crystal	symmetry	experimental value	theory	remark	calculated band gap [eV]
AgHg₂GaS₄	I4̄2m	-	DD-r²SCANH with spin-orbit coupling	-	1.29
wurtzite MgTe	P6₃mc	band gap = 3.49 eV (β, wurtzite, direct)	DD-RSH-CAM with spin-orbit coupling	-	3.73
Cu₃HfTe₄	P4̄3m	-	r²SCAN+rVV10	-	0.00
Li3CaGa2	C2/m	-	DFT (r2SCAN)	-	0.00
SrCu₂O₂	I4₁/amd	band gap = 3.3 eV	hybrid DFT (HSE06)	-	3.19
Ga₄GeSb₂Te	I4̄2m	-	HSE06 with spin-orbit coupling	-	0.69
ordered In₀.₅Ga₀.₅O	R3̄m	-	hybrid DFT (HSE06)	-	0.00
LiScW₂O₈	C2/c	-	hybrid DFT (HSE06)	-	4.92
Cu₂CdGeSe₃S	Cm	-	hybrid DFT (HSE06)	-	1.02
Tl₆WO₁₂	R3̄	-	r²SCAN+rVV10	-	0.56
BeZnGe₂As₄	I4̄2m	-	r²SCAN+rVV10	-	0.10
RuAsTe	P2₁/c	-	hybrid DFT (HSE06)	-	1.64
CdZn4Se4S	R3m	-	hybrid DFT (HSE06)	-	2.33
PbAuO₂	P1̄	-	hybrid DFT (HSE06)	-	1.22
orthorhombic FeSi₂	-	band gap = 0.88 eV (thermal gap extrapolated to 0 K, intrinsic resistivity)	evGW0	-	1.13
MnP-type PdGe	Pnma	-	r²SCAN+rVV10	-	0.00
Zn4Te3Se	P-43m	-	hybrid DFT (HSE06)	-	2.09
Sr₃Al₂O₆	I4/mmm	Sr3Al2O6 (Pa-3): band gap = 6.3 eV	hybrid DFT (HSE06)	-	3.68
PtS	P42/mmc	optical gap = 0.8 eV (298 K)	hybrid DFT (HSE06)	-	1.66
Cd₂MnTe₃	P3m1	-	r²SCAN+rVV10	-	1.57
ordered Mg₀.₅Hg₀.₅Se	I4̄2d	-	an optimally tuned hybrid with spin-orbit coupling	-	2.04
BiSb	R3m	-	r²SCAN+D4	without spin-orbit coupling	0.00
CdBeS₂	Pna2₁	-	hybrid DFT (HSE06)	-	3.63
MgB4	Pnma	-	HSE06+D3	-	0.70